Calculated properties

DFT (r2SCAN) run on Al3 Pt1 Ta2 (space group No. 166) finished: atomic volume = 15.4 Å³ per atom
DFT (PBEsol) run on palmierite-type Sr3V2O8 finished: atomic volume = 13.8 Å³ per atom; vs experimental value: volume = 14.10 Å³/atom (diffraction)
AM05 run on HfTiMnNi (space group P4mm) finished: atomic volume = 14.1 Å³ per atom
MACE-MPA-0 (machine-learned potential) run on Al3 Fe5 (space group No. 229) finished: atomic volume = 11.8 Å³ per atom
PET-MAD-S 1.6 (machine-learned potential) run on Ru, uniaxial [1-100] strain of +2% finished: atomic volume = 13.7 Å³ per atom; vs experimental value: unstrained Ru (P63/mmc): volume = 13.57 Å³/atom (diffraction)
PET-MAD-S 1.6 (machine-learned potential) run on chalcopyrite CuInS2 (space group I-42d) finished: atomic volume = 21.2 Å³ per atom; vs experimental value: volume = 21.20 Å³/atom (diffraction)
DFT (PBEsol) run on γ-CuBr (space group No. 216) finished: atomic volume = 21.8 Å³ per atom; vs experimental value: volume = 23.09 Å³/atom (diffraction)
vdW-DF2 run on Ti2 W1 Zn1 (space group No. 225) finished: atomic volume = 16.7 Å³ per atom
DFT (LDA) run on Co1 Ga1 Sn1 (space group No. 216) finished: atomic volume = 16.2 Å³ per atom
mBEEF run on ordered W0.5Mo0.5O3 (space group No. 160), uniaxial [0001] strain of -1% finished: atomic volume = 14.1 Å³ per atom
hybrid DFT (HSE06) run on MnRh2Al3 (space group P4/mmm), +3% biaxial strain in the (110) plane (remark: doubtful: the cells may be in different spin or electronic states, so their differences needn't come from the stated change) finished: atomic volume = 14.3 Å³ per atom
PET-OMat-S (machine-learned potential) run on AlIn3AsSb3 (space group Cm) finished: atomic volume = 33.0 Å³ per atom
DFT (LDA) run on Cu1 Ge2 Pd1 Sr1 (space group No. 119), under 8 GPa pressure finished: atomic volume = 17.0 Å³ per atom
HISS+SOC run on Cd1 Cu1 F1 Te1 (space group No. 129) finished: atomic volume = 18.2 Å³ per atom
DFT (LDA) run on Al2Sn2Se3S (space group Fmm2), -3% uniaxial strain along [010] finished: atomic volume = 23.9 Å³ per atom
OFR2 run on Ba4 Hf3 O10 (space group No. 139) finished: atomic volume = 15.1 Å³ per atom
r²SCAN+D4 run on Cs1 Sb1 Te2 (space group No. 160) finished: atomic volume = 39.4 Å³ per atom
PET-OMat-S (machine-learned potential) run on LaAl3 (space group R-3m) finished: atomic volume = 21.3 Å³ per atom
DFT (PBEsol) run on Ba1 Rh2 Sn1 (space group No. 166), uniaxial [0001] strain of +0.75% finished: atomic volume = 24.7 Å³ per atom
hybrid DFT (HSE06) run on Al2 In1 N5 Sc2 (space group No. 44) finished: atomic volume = 12.9 Å³ per atom
hybrid DFT (HSE06) run on Ag1 Al9 Nb1 W1 (space group No. 42) finished: atomic volume = 15.8 Å³ per atom
DFT (PBEsol) run on InPtPd2 (space group P4/mmm) finished: atomic volume = 15.7 Å³ per atom
DFT (PBEsol) run on As1 C1 Nb1 Ti1 (space group No. 187) finished: atomic volume = 13.4 Å³ per atom
hybrid DFT (HSE06) run on WC-type TaN, (10-10) biaxial strain, ε = -1.5% finished: atomic volume = 10.4 Å³ per atom; vs experimental value: unstrained TaN (P-6m2): volume = 10.78 Å³/atom (diffraction)